How well do first-principles methods describe C6H4Cl2O2S (P21/c)?

Volume
- lab: 13.02 Å³/atom (100 K, diffraction)
- calculated, r2SCAN+rVV10: 12.54 Å³/atom